Crystal, Symmetry, System, Functional, Theoretical smallest valence-to-conduction band gap at the same k-point [eV], measured
stishovite (silica), P42/mnm, +0.75% shear strain between [110] and [001], GW (G0W0@PBE), 7.858, "unstrained SiO2 (P42/mnm): optical gap 8.75 eV (single crystal, 290 K, optical absorption threshold)"
AgNaB2Se4, I422, at 4 GPa, PBE+D3(BJ), 1.179, -
sellaite (magnesium fluoride), -, at 2.5 GPa, GW (G0W0@PBE), 11.67, MgF2 (P42/mnm) at ambient pressure: band gap 12.4 eV (reflectance)
GeSiO3, Amm2, -, GGA-PBE, 2.940, -
AlInN2, R-3m, +1% biaxial strain in the (0001) plane, GGA-PBEsol, 2.144, "Al0.5In0.5N (alloy, wurtzite, P63mc): optical gap 2.56 eV (film, sputtered on sapphire, degenerate n-type 10^20-10^21 cm-3, Burstein-Moss shifted)"
Ge3HfTi2O9, P4mm, -, r²SCAN, 2.890, -
SnHfPb2O6, Pmm2, -, HSE06, 3.523, -
GeSi5, Imm2, +3.6% shear strain between [100] and [001], HSE06@PBE, 1.654, -
elpasolite LuLiCs2Cl6, -, -, HSE03, 6.505, -
BaSrTi2O6, Amm2, -, HSE06, 3.963, "BaSrTi2O6 (alloy, Pm-3m): smallest direct gap 3.96 eV (film, optical transmittance)"
Li2NaF3, Immm, -, PW91, 7.654, -
Zn3SSe2, Imm2, -, PBE0@PBE, 3.333, -